| crystal | symmetry | method | volume [Å³ per atom] | measured |
|---|---|---|---|---|
| rhombohedral Cs3B2C6 | No. 166 | r2SCAN+rVV10 | 32.9 | - |
| tetragonal CaPd5 | No. 123 | r2SCAN | 16.3 | CaPd5 (P6/mmm): volume = 16.15 Å³/atom (diffraction) |
| tetragonal YRh2B2C | No. 139 | r2SCAN | 12.2 | - |
| tetragonal Al2TeSe2 | No. 109 | r2SCAN+rVV10 | 28.2 | - |
| hexagonal SmNiSb | No. 194 | r2SCAN | 22.0 | - |
| hexagonal LaPd2Al3 | No. 191 | r2SCAN | 18.6 | volume = 18.51 Å³/atom (diffraction) |
| tetragonal SrSiF6 | No. 132 | r2SCAN | 12.5 | - |
| ZrS2 | P63mc | r2SCAN+D4 | 23.5 | - |
| tetragonal TmCuGa3 | No. 107 | r2SCAN | 17.2 | - |
| cubic LiPtInPb | No. 216 | r2SCAN+rVV10 | 19.0 | - |
| trigonal PtTeS | No. 156 | r2SCAN+D4 | 21.1 | - |
| LiCo2Si2 | I4/mmm | r2SCAN | 13.3 | - |
| tetragonal ordered Cs0.5Li0.5Br | No. 129 | r2SCAN+rVV10 | 32.3 | - |
| monoclinic K2TeCl6 | - | r2SCAN+rVV10 | 28.4 | K2TeCl6 (Fm-3m): volume = 28.96 Å³/atom (diffraction) |
| tetragonal Rb3ZnH5 | No. 140 | r2SCAN | 19.8 | - |
| K2AgVSe4 | Fddd | r2SCAN+rVV10 | 28.0 | volume = 28.67 Å³/atom (diffraction) |